We ran r2SCANh on BaSrVWO6 (R-3) and found that its volume is 13.2 A^3/atom.

When Ga5RuO4 (P-1, no. 2) is calculated with DFT (r2SCAN), the volume is 11.5 A^3/atom.

When Ca2MgO3 (Pmn2_1, no. 31) is calculated with DFT (r2SCAN), the volume is 13.1 A^3/atom.

We ran DFT (r2SCAN) on GaTiPN4 (I-4) and found that its volume is 11.9 A^3/atom.

When La3MoAs5 (P42_12, no. 90) is calculated with r2SCAN+rVV10, the volume is 26.0 A^3/atom.

We ran DFT (r2SCAN) on Fe2Co2B (C2/m) and found that its volume is 10.0 A^3/atom.

When Nb3C3Sb (R3m) is calculated with DFT (r2SCAN), the volume is 12.9 A^3/atom.

We ran r2SCAN+rVV10 on Mn2Sc2S5 (C2/m, no. 12) and found that its volume is 19.5 A^3/atom.

We ran DFT (r2SCAN) on LiHo3S4 (Pm-3m, no. 221) and found that its volume is 20.1 A^3/atom.

We ran DFT (r2SCAN) on GeIr2O6 (Pnnm) and found that its volume is 10.3 A^3/atom.

We ran DFT (r2SCAN) on TiMn2N (I4/mmm, no. 139) and found that its volume is 11.9 A^3/atom.

When SrLa5Ni2N6 (P4mm, no. 99) is calculated with DFT (r2SCAN), the volume is 17.7 A^3/atom.

We ran DFT (r2SCAN) on iridium dioxide (I4_1/amd, no. 141) and found that its volume is 13.8 A^3/atom. Experiment gives IrO2 (P42/mnm) a volume of 10.68 Å³/atom (diffraction).

We ran DFT (r2SCAN) on Mo9Ge (P-4m2, no. 115) and found that its volume is 15.6 A^3/atom.

When Ni2TiSiO6 (P2_1/c, no. 14) is calculated with r2SCAN+U, the volume is 10.5 A^3/atom.

We ran DFT (r2SCAN) on Ti2MoFe6 (P6_3/mmc, no. 194) and found that its volume is 13.2 A^3/atom.